DFT results

Within GW (G0W0@LDA), 3C-CSi (biaxially strained by +1.5% in the (001) plane) is found to have a calculated bandgap of 2.02 eV. Measurements on unstrained CSi (3C, F-43m) find a band gap of 2.39 eV (298 K).

Within GFN1-xTB (tight binding), MnP-type NiSi (Pnma) (biaxially strained by +1% in the (001) plane) (remark: doubtful: it relaxed to a cell whose proportions differ from the given one's by over 8%) is found to have a ΔE vs. the undeformed cell of 0.611 meV atom⁻¹ and a mean in-plane normal stress in the tension-positive convention of 1.137 GPa.

monoclinic N$_3$Nb$_2$Ta$_4$ (Cm) was studied in PET-OMat-S (machine-learned potential), where its polycrystalline shear modulus in the Voigt-Reuss-Hill approximation equals 114.4 GPa, its VRH-averaged elastic modulus E equals 300.7 GPa, its isotropic Poisson ratio (VRH) equals 0.315, its longitudinal sound speed in the polycrystalline material equals 5.721 km/s, its transverse sound velocity v$_t$ of the polycrystalline aggregate equals 2.974 km/s and its Θ$_D$ (elastic) equals 415.3 K.

tetragonal HfO$_8$Si$_2$Zr (I$\bar{4}$m2) was studied in LAK, where its calculated bandgap equals 5.33 eV.

SnGe6Pb (Pm) (+2% biaxial strain in the (100) plane) was studied in GGA-PBE, where its V/N equals 28.6 Å³/atom.

Within TPSS, TaNb4N5 (R-3m) (at 12 GPa) (remark: doubtful) is found to have a mean density of states in a window of roughly ±0.2 eV centred on E$_F$ of 0.399 states/eV per atom.

Within MS2, cubic Ge$_3$N$_4$ (I$\bar{4}$3d) is found to have a calculated direct gap E$_g$,dir of 2.043 eV.

Within GGA-PBEsol, orthorhombic ordered Mg$_{0.5}$Zn$_{0.5}$O (Pmmn) (biaxially strained by +1% in the (010) plane) is found to have a calculated direct gap E$_g$,dir of 2.778 eV. As measured, Mg0.5Zn0.5O (alloy, P63mc) has a band gap of 4.5 eV (film).

Within GGA-PBE, tetragonal LaNbO$_8$Si$_2$ (I$\bar{4}$m2) (biaxially strained by +0.75% in the (001) plane) is found to have an ε$_⊥$ (normal to the (001) plane) of -0.406 %.

Within r²SCAN, BiFe$_2$AlO$_6$ (R3) is found to have a maximum local spin moment of 3.976 μB.

Within GGA-PBE, monoclinic As$_2$BaGa$_2$Sr (Pm) is found to have a V/N of 28.4 Å³/atom.

Within PBE+D3(BJ), trigonal MoSe$_6$Te$_2$W$_3$ (P3m1) (biaxially strained by +1.5% in the (0001) plane) is found to have a lattice parameter along the a axis of 3.383 Å, a unit-cell parameter c of 25.89 Å, a calculated density of 8.907 g/cm3, a mean nearest-neighbour distance of 2.578 Å, a shortest W nearest-neighbour distance of 2.548 Å and a longest W bond length in the first coordination shell of 2.715 Å.